Calculated properties

Compound & Space group & Case & Functional & Remark & Result & observed \\
\hline
ψ-Au3In2 & - & (10-10) biaxial strain, ε = +0.8% & MACE-MPA-0 (machine-learned potential) & - & volume per atom 22.1 A^3/atom & - \\
BaCdPt & P4/nmm & +2.4% biaxial strain in the (001) plane, other dimensions held & PBEsol & - & DOS within ~0.2 eV of E_F 0.318 states/eV per atom; energy relative to the unstrained structure 8.833 meV per atom; mean in-plane normal stress in the tension-positive convention 2.213 GPa & - \\
CoNi4 & I4/m & - & MACE-MPA-0 (machine-learned potential) & - & c44 143.1 GPa; Voigt-Reuss-Hill Poisson ratio ν_VRH 0.292; polycrystalline longitudinal sound velocity 6.365 km/s; transverse sound velocity v_t of the polycrystalline aggregate 3.451 km/s; Debye temperature (elastic) 516.1 K & - \\
Cs2SnBrCl3I2 & Amm2 & - & PET-OMat-S (machine-learned potential) & - & maximum phonon frequency at Γ (simulation cell) 266.8 1/cm; ΔE vs. Fmm2 order 3.434 meV per atom & - \\
HfNi2Al5 & I4/mmm & -3% biaxial strain in the (001) plane & HSE06 & - & calculated bandgap 0.00 eV & - \\
Cu3Se2 & R32 & on the lattice of Pd3Se2 & SCAN+rVV10 & - & DOS within ~0.2 eV of E_F 0.970 states/eV per atom & - \\
CsO2Cl & Cmcm & +3% biaxial strain in the (100) plane & optB88-vdW & doubtful & CBM effective mass 0.91 m_e & - \\
C7H9N & Fdd2 & - & HSE06+D3 & - & volume per atom 9.1 A^3/atom & volume = 9.48 Å³/atom (120 K, diffraction) \\
C40 TiSi2 & - & (10-10)-plane biaxial strain: +2%, cell clamped out of plane & r2SCAN & - & DOS within ~0.2 eV of E_F 0.384 states/eV per atom; energy relative to the unstrained structure 13.74 meV per atom; mean in-plane normal stress in the tension-positive convention 7.565 GPa & - \\
Sn2Ta2O7 & C2/m & - & PBEsol & - & heat of formation -2.26 eV atom⁻¹ & - \\
B7N3P3As & Imm2 & +2.4% uniaxial deformation along [001], cell otherwise fixed & PBEsol & - & energy relative to the unstrained structure 6.990 meV per atom; uniaxial stress (tension positive) 10.26 GPa & - \\
SrFeSn2Ge & I4mm & - & optB88-vdW & - & calculated bandgap 0.00 eV & - \\